| compound | space group | case | measured | theory | remark | result |
|---|---|---|---|---|---|---|
| Ta2AgO6 | P-1 | with the lattice vectors of V2AgO6 | - | PBEsol | - | n at 193 nm 2.363; extinction coefficient κ (λ = 193 nm) 1.084 |
| CO2 | Pbcn | -1.5% biaxial strain in the (100) plane | unstrained CO2 (Pa-3): volume = 14.82 Å³/atom (150 K, diffraction) | HSE06+D3 | - | volume 15 Å³ per atom |
| ZnHg3Se2Te2 | Cmm2 | - | - | BEEF-vdW | - | volume 33 Å³ per atom |
| POI3 | Pmn21 | +0.5% uniaxial deformation along [001] | - | HSE06+D3 | doubtful: the cell may not be fully relaxed | computed electronic band gap 3.2 eV |
| La2Rh2PdSi3 | Amm2 | - | - | r²SCAN | - | length of lattice vector a 4.175 Å; b lattice parameter 4.177 Å; unit-cell edge length c 17.53 Å; ρ_calc 7.324 g/cm³; mean distance to the closest neighbouring atom 2.621 Å |
| SnP4S7 | P-3m1 | - | - | HSE06 | - | computed electronic band gap 0.0 eV |
| CoNiAl2 | Pmma | +2% biaxial strain in the (010) plane, other dimensions held | - | r²SCAN | - | DOS near EF (about ±0.2 eV) 0.526 states/eV per atom; total energy per atom referenced to zero strain 10.74 meV per atom; mean in-plane normal stress in the tension-positive convention 7.518 GPa |
| BaBi2PdO5 | P4/mbm | - | - | mTASK | doubtful | conduction-band effective mass 2.89 m_0 |
| Au9Zn2 | C2/m | - | - | vdW-DF-cx | - | DOS near EF (about ±0.4 eV) 0.273 states/eV per atom |
| La2YNi9 | R-3m | [0001]–[1-100] shear strain: +2.25% | - | PET-OMat-S (machine-learned potential) | - | total energy per atom referenced to zero strain 1.039 meV per atom; shear stress 0.993 GPa |
| HfSSe | - | two-dimensional (2D) nanosheet, with the lattice vectors of TaSSe | - | LDA | - | CBM depth below vacuum 5.8 eV |
| Rb3SbTe4 | I-43m | - | - | HSE06 | - | computed electronic band gap 1.5 eV |
| C8H8N2O2 | C2/c | P = 1.5 GPa | - | PBEsol+D3(BJ) | - | conduction-band effective mass 1.82 m_0 |
| Pb2GeO4 | P21/c | - | - | PBEsol | - | computed electronic band gap 2.5 eV |
| B5PN2Sb2 | Imm2 | - | - | PET-OMAD-S (machine-learned potential) | - | formation energy from the elements 0.3 eV/atom |
| HfWS4 | C2/m | - | - | rev-vdW-DF2 | - | DOS near EF (about ±0.2 eV) 0.498 states/eV per atom |
| ZrAu2Al | P63/mmc | -1.6% (0001) biaxial strain | - | r²SCAN | - | length of lattice vector a 4.351 Å; unit-cell edge length c 8.888 Å; ρ_calc 11.67 g/cm³; mean distance to the closest neighbouring atom 2.699 Å; minimum first-shell coordination distance d_min of Zr 2.885 Å; longest center-to-vertex distance in the Zr coordination polyhedron 3.026 Å |
| Rb2K2Zn2SiGe | Cm | Cm ordering, 50% unlike pairs | - | PBEsol | - | formation energy from the elements 0.0 eV/atom |
| Sc2Pd4ZnIn | R-3m | - | - | vdW-DF-cx | doubtful: it includes the strain energy of another functional's geometry | formation energy from the elements -0.8 eV/atom |
| Ti2CrIr2CuGa2 | P-4m2 | P-4m2 ordering, 100% unlike pairs | - | MACE-MPA-0 (machine-learned potential) | - | volume 14 Å³ per atom |
| Sn2Si5C6Ge | R3m | at 7.5 GPa | - | SevenNet-0 (machine-learned potential) | - | volume 13 Å³ per atom |
| AuIn2 | Pnma | -2% (001) biaxial strain | unstrained AuIn2 (Fm-3m): density = 10.3 g/cm³ | r²SCAN | - | length of lattice vector a 7.371 Å; b lattice parameter 4.090 Å; unit-cell edge length c 8.882 Å; ρ_calc 10.58 g/cm³; mean distance to the closest neighbouring atom 2.843 Å; minimum first-shell coordination distance d_min of Au 2.756 Å |
| Ta2TiNb12 | I4/m | -2.25% [001] uniaxial strain, lateral dimensions fixed | - | HSE06 | - | DOS near EF (about ±0.4 eV) 1.148 states/eV per atom; total energy per atom referenced to zero strain 6.966 meV per atom; axial stress under uniaxial loading (tensile positive) -5.889 GPa |
| YGaO3 | R3c | - | - | r²SCAN | - | mh* (harmonic average over directions) 2.272 m_0 |